Simulation summary

Compound & Symmetry & System & lab value & Method & Calculated widest band gap in the vicinity of the Fermi level [eV] & Calculated E_gap (HOMO-LUMO) [eV] \\
\hline
ordered In0.5Al0.5P & No. 115 & neutral P-on-In antisite (PIn), cell size N_atoms = 32 & In0.5Al0.5P (zincblende random alloy, F-43m): smallest direct gap 2.6 eV (film, low-temperature optical absorption) & HSE06@PBE & 0.840 & 0.634 \\
germanium(IV) sulfide & No. 43 & Ge-site Se (SeGe) (site 1 of 2), 1 in every 12 substituted & undoped GeS2 (phase not stated): band gap 3.4 eV & DFT-HSE06 & 2.565 & 2.565 \\